Crystal; Symmetry; Case; Functional; Remark; Result; experiment
CoIrRu; P3m1; neutral ruthenium vacancy defect (VRu), 27-atom simulation cell; LDA; -; "density of states N(E) averaged over approximately EF ± 0.4 eV 1.325 states/eV per atom; spin polarization around the Fermi energy -5.00 %; max. atomic spin moment ms 0.924 Bohr magnetons"; -
GeSb2S4; R3m; Se substituting for S (site 2 of 4), 1 in 16; rev-vdW-DF2; -; substitution energy E_sub 0.09 eV; -
ordered Ge0.25Si0.75; R3m; neutral silicon vacancy defect (VSi) (next to 1 Ge and 3 Si), 28-atom simulation cell, Ge-rich chemical potentials; MACE-MPA-0 (machine-learned potential); -; formation energy E_f 2.54 eV; -
Al6TaTi; P4/mmm; neutral aluminum vacancy defect (VAl) (next to 8 Al and 4 Ta), 32-atom simulation cell; r2SCAN; -; density of states N(E) averaged over approximately EF ± 0.4 eV 0.404 states/eV per atom; -
In4Te2SeS; Pm; -; PET-OMat-S+D3(BJ) (machine-learned potential); -; cell volume per atom 31.5 Å³ per atom; -
ordered MoSSe0.5Te0.5; P3m1; neutral molybdenum vacancy defect (VMo) (next to 3 S and 3 Se), 24-atom simulation cell; PBE+D3(BJ); doubtful; "total spin magnetic moment of the cell 0.456 Bohr magnetons; max. atomic spin moment ms 0.090 Bohr magnetons"; -
InGaSb2; P3m1; (11-20) surface, 9.1 Å film; LDA; -; E_vac − E_CBM 4.11 eV; -
ordered Ba0.5Sr0.5Zr0.5Ti0.5O3; F-43m; -; PBE; -; K0 158 GPa; -
CaH4Pb(100) surface; Pmn21; film thickness 7.2 Å; PBEsol; -; calculated direct gap Eg,dir 1.350 eV; -
ordered Ta0.25Nb0.75P; C2; -; r2SCAN+rVV10; doubtful: it includes the strain energy of another functional's geometry; formation energy from the elements -1.10 eV per atom; -
ordered Hf0.5Zr0.5N; P4/mmm; -; PBEsol; doubtful: it includes the strain energy of another functional's geometry; formation energy from the elements -1.96 eV per atom; -
ordered Ga0.75Al0.25As; P-4m2; silicon replacing gallium (SiGa) (site 2 of 2), +1% biaxial strain in the (001) plane, 1/12 doping; r2SCAN+rVV10; doubtful: it includes the strain energy of another functional's geometry; substitution energy E_sub 1.64 eV; -
SnGe5Se6; Pm; neutral Se vacancy (site 2 of 4), 24-atom cell, from the pure elements; optB86b-vdW; doubtful: it includes the strain energy of another functional's geometry; formation energy E_f 2.06 eV; -
L10 NiPd; P4/mmm; (110) surface, 9.4 Å film; r2SCAN; -; net magnetic moment μ 0.63 μB per atom; -
AsS2SeTl3; Cm; -; PBEsol; -; K0 25 GPa; -
rutile O2Sn(100) surface; -; film thickness 4.8 Å; PW91; -; calculated direct gap Eg,dir 1.583 eV; bulk O2Sn (tetragonal, P42/mnm): band gap 3.54 eV (300 K)
monoclinic GaTe; C2/m; freestanding sheet, 2 ML; optB88-vdW; -; valence band maximum below the vacuum level 4.54 eV; GaTe (C2/m): ionisation energy 4.95 eV
CuS4Ti2; I41/amd; iron replacing copper (FeCu), substituted fraction x = 1/4; PBE; -; "length of lattice vector a 7.086 Å; cell parameter along the c axis 10.03 Å; mean dopant-site bond length (CN = 4) 2.235 Å; relative change in volume per atom 0.104 %"; -
ordered In0.4Ga0.4Al0.2P(010) surface; Imm2; film thickness 7.9 Å; PBEsol; -; surface energy 0.80 J/m2; -
Co3GeSi2Ti3; P-62m; -; optB86b-vdW; doubtful: it includes the strain energy of another functional's geometry; formation energy from the elements -0.72 eV per atom; -
TeZn(110) surface; F-43m; film thickness 17.3 Å; BLYP+U; -; valence band maximum below the vacuum level 5.07 eV; ionisation energy 5.76 eV ((110) face)
ScAuSi; P-6m2; Ti substituting for Sc (site 1 of 2), 12.5% Ti; r2SCAN; -; density of states N(E) averaged over approximately EF ± 0.4 eV 0.340 states/eV per atom; -
1T-S2Sn; -; freestanding sheet, 1 ML; PET-OMAD-S (machine-learned potential); doubtful: it includes the strain energy of another functional's geometry; formation energy from the elements -0.43 eV per atom; -
rock-salt CdS; Fm-3m; neutral sulfur vacancy defect (VS), 32-atom simulation cell, S-rich chemical potentials; PET-OMat-S (machine-learned potential); -; formation energy E_f 2.06 eV; -
IIn(001) surface; Cmcm; film thickness 4.7 Å; r2SCAN; -; valence band maximum below the vacuum level 5.53 eV; -
Al3Co3TaTi; P-4m2; -; PBEsol; -; "length of lattice vector a 3.712 Å; cell parameter along the c axis 7.667 Å"; -
hcp Cd(0001) surface; P63/mmc; film thickness 15.9 Å; PBE; -; surface energy 0.23 J/m2; Cd (phase not stated): mean surface energy 0.67 J/m² (573 K)
Al3LuO6; R3; germanium replacing aluminum (GeAl) (site 1 of 3), substituted fraction x = 1/12; PBEsol; -; "length of lattice vector a 5.026 Å; cell parameter along the c axis 13.17 Å; mean dopant-site bond length (CN = 6) 2.076 Å; relative change in volume per atom 1.289 %"; -
CaHfO6PbZr; R3m; -; r2SCAN; -; "mass per unit volume 7.168 g/cm³; average nearest-neighbor distance ⟨dNN⟩ 2.103 Å; length of lattice vector a 5.814 Å; cell parameter along the c axis 14.55 Å; mean Pb–neighbor distance (3 nearest neighbors) 2.462 Å; mean Ca–neighbor distance (3 nearest neighbors) 2.391 Å"; -
Ti2W3; C2/m; -; PET-OMAD-S (machine-learned potential); -; "shear modulus (VRH average) 60.13 GPa; modulus of elasticity (Hill average) 164.3 GPa; Poisson's ratio (Voigt–Reuss–Hill average) 0.366; speed of sound (longitudinal, polycrystalline) 4.547 km s⁻¹; transverse elastic wave velocity in the polycrystal 2.091 km s⁻¹; Debye temperature from elastic constants 280.5 K"; -
rock-salt RbH; Fm-3m; (110) surface, 10.5 Å film; LDA (VWN); doubtful: it includes the strain energy of another functional's geometry; surface energy 0.33 J/m2; -
MoW2(010) surface; Fmmm; film thickness 6.7 Å; PBEsol; -; workfunction 4.90 eV; -